Simulation summary

[DFT-PBE] MgAg4Ga4 (R3c): cell volume per atom = 18.4 Å³/atom
[r²SCAN+rVV10] Al2 Fe1 Mn5 (P-4m2): ΔE_f = -0.16 eV/atom
[r²SCANh] B1 Cu1 Te2 (I-42d): calculated lowest direct bandgap = 1.90 eV, density ρ = 6.35 g/cm³, energy relative to competing phases = 113 meV/atom
[HSEsol] Mg2 Se4 Sn1 (I-4): calculated lowest direct bandgap = 2.32 eV, density ρ = 4.21 g/cm³, energy relative to competing phases = 53 meV/atom
[r²SCAN+U] Cr3O4(OH)2 (C2/m): largest atom-resolved magnetic moment = 2.27 μ_B, magnetisation μ_0M = 1.00 T, absolute spin polarisation at the Fermi level = 100 %, magnetic energy difference ΔE = E_other − E_FM (lowest-energy other order) = 6 meV per magnetic atom
[DFT-r2SCAN] Mn3 Na1 O6 (P1): density ρ = 4.34 g/cm³, atomization energy per atom = 4.81 eV/atom
[DFT-r2SCAN] ScVO3 (Cc): calculated lowest direct bandgap = 0.55 eV
[r²SCAN+rVV10] CdZn2Se3 (Cc), no spin: density ρ = 5.48 g/cm³, atomization energy per atom = 2.92 eV/atom
[PBEsol+DMFT at 600 K with J = 0.32 eV] Ca2 O4 V1 (Cmce), j: 0.32, double counting: following, kelvin: 600: DMFT magnetic-ion character of the band-edge states (lesser of the two edge values, 0 if there is no gap or a broad band defines it) = 0.0 %
[DFT-r2SCAN] As1 Cu1 P1 Y1 (P4/nmm): cell volume per atom = 17.8 Å³/atom
[PBEsol+DMFT at 600 K, paramagnetic] olivine manganese orthogermanate, double counting: following, kelvin: 600: E_g (DMFT, paramagnetic) = 3.1 eV, largest long-lived local moment of the paramagnet along a single axis from dynamical mean-field theory = 4.9 μ_B, highest DMFT-calculated instantaneous local moment along the quantization axis = 4.88 μ_B
[DFT-r2SCAN] Al1 Gd1 Si1 (I4_1md): G = 62.2 GPa, E-modulus = 152 GPa
[r²SCAN+U] Cr1 Mn1 Na1 O4 (Imma): largest atom-resolved magnetic moment = 2.79 μ_B, magnetisation μ_0M = 0.92 T, magnetic energy difference ΔE = E_other − E_FM (lowest-energy other order) = 11 meV per magnetic atom
[DFT-r2SCAN] Cr3 Gd1 Si2 (P6/mmm): G = 85 GPa, E-modulus = 197 GPa
[DFT-r2SCAN] CaOs4Al8 (I4/mmm): ΔE_f = -0.42 eV/atom
[HSE06+D3] rhombohedral bismuth triiodide (R-3): calculated lowest direct bandgap = 3.05 eV, density ρ = 6.08 g/cm³, energy relative to competing phases = -145 meV/atom [measured: smallest direct gap 1.96 eV (single crystal, spectroscopic ellipsometry), density 5.8 g/cm³ (hexagonal layered)]